With r2SCAN+rVV10, we obtain for RbAcS2 (R-3m) a hole effective mass in the lightest direction of 1.99 m₀, a highest hole effective mass in any crystal direction of 4.94 m₀, an abs(Ev↑ − Ev↓) of 0.00 eV and an energy separation to the next band at the valence band maximum of 0.00 eV. With r2SCAN+rVV10, we obtain for tetragonal silicon disulfide a hole effective mass in the lightest direction of 1.28 m₀, a highest hole effective mass in any crystal direction of 1.31 m₀, an abs(Ev↑ − Ev↓) of 0.00 eV and an energy separation to the next band at the valence band maximum of 0.64 eV. With r2SCAN+rVV10, we obtain for AgY3SiSe7 (P63, hexagonal) a hole effective mass in the lightest direction of 0.68 m₀, a highest hole effective mass in any crystal direction of 2.98 m₀, an abs(Ev↑ − Ev↓) of 0.00 eV and an energy separation to the next band at the valence band maximum of 0.38 eV. Calculations on α-zinc diphosphide with r2SCAN meta-GGA yield a hole effective mass in the lightest direction of 0.39 m₀, a highest hole effective mass in any crystal direction of 0.84 m₀, a density of states effective mass of holes mdh of 1.92 m₀, an energy separation to the next band at the valence band maximum of 0.33 eV, a minimum splitting between the top two valence bands near the VBM of 0.00 eV and an abs(Ev↑ − Ev↓) of 0.00 eV. When ZnP2 (P21/c) is measured, the hole mass is 4.27 m_e (along a, exciton reflectivity and transmission spectra).